First-principles data

Within HSE06@PBE, gamma-Ge3N4 is found to have a theoretical minimum direct band gap of 3.371 eV.
LaInGa (P-6m2) (-1.5% biaxial strain in the (10-10) plane) was studied in PBE+D4, where its DOS near EF (about ±0.2 eV) equals 0.576 states/eV per atom and its Fermi velocity averaged over the Fermi surface equals 4.874 10⁵ m/s.
Within DFT-r2SCAN, antifluorite Rb2S (#225) is found to have a theoretical bandgap energy of 2.36 eV.
Within MACE-MPA-0 (machine-learned potential), Ga3InAl2As6 (#157) (+0.8% isotropic strain within the (0001) plane) is found to have an E(ε) − E(0) of 1.352 meV/atom and a ⟨σ∥⟩ (tension positive) of 1.085 GPa.
Sn2GeSiO8 (Cmm2) (-1.5% uniaxial strain along [001]) was studied in rigid-ion Morse (force field), where its volume per atom equals 10.3 Å^3/atom.
zinc-blende Si0.5Sn0.5 (uniaxial [111] strain of -1%) was studied in GFN1-xTB (tight binding) (remark: without LO-TO splitting), where its top zone-centre optical mode equals 363 cm-1.
Bi3Ga2In (#156) (-1.6% isotropic strain within the (0001) plane) was studied in DFT-PBE, where its DOS near EF (about ±0.2 eV) equals 0.127 states/eV per atom, its E(ε) − E(0) equals 3.935 meV/atom and its ⟨σ∥⟩ (tension positive) equals -1.137 GPa.
InGa2Al2P5 (Cm) was studied in GFN1-xTB (tight binding), where its volume per atom equals 22.6 Å^3/atom.
ordered Mg0.5Hg0.5S (#160) (uniaxial [11-20] strain of -2.4%) was studied in DFT (LDA) (remark: without LO-TO splitting), where its top zone-centre optical mode equals 348 cm-1.
WSSe (#8) (+0.8% isotropic strain within the (100) plane) was studied in PET-MAD-S 1.6+D3(BJ) (machine-learned potential), where its volume per atom equals 19.6 Å^3/atom.
VBiO4 (#65) was studied in MACE-MPA-0 (machine-learned potential) (remark: doubtful: it relaxed to a cell whose proportions differ from the given one's by over 8%), where its compression modulus equals 164 GPa. Measurements on VBiO4 (C2/c) find a bulk modulus of 150 GPa.
Within MACE-MPA-0 (machine-learned potential), LiBiV2O7 (C2) (+0.8% uniaxial strain along [001]) is found to have a volume per atom of 14.8 Å^3/atom.
Within LAK, ordered Mg0.5Cd0.5CuO2 (#99) (pressure: 2.5 GPa) is found to have a DOS near EF (about ±0.2 eV) of 0.225 states/eV per atom.
monoclinic ZrO2 (P21/c) (+2.25% biaxial strain in the (001) plane) was studied in DFT (LDA), where its volume per atom equals 11.6 Å^3/atom. As measured, unstrained ZrO2 (P21/c) has a volume of 11.74 Å³/atom (diffraction).
Within DFT-PBEsol, Fe2S3 (#167) (uniaxial [0001] strain of +3%) is found to have a lattice parameter a of 5.721 Å, a lattice parameter c of 14.12 Å, a density of 5.173 g/cc, an avg. NN distance rNN of 2.219 Å, a smallest first-neighbour distance of sulfur of 2.219 Å and a longest S–X distance (X = first-shell neighbor) of 2.239 Å. In experiments on unstrained Fe2S3 (phase not stated), the density is 4.3 g/cm³ (293 K).
anatase TiO2 (#141) (biaxially strained by +1.5% in the (001) plane, cell otherwise fixed) was studied in DFT-PBEsol (remark: doubtful), where its E(ε) − E(0) equals 7.544 meV/atom.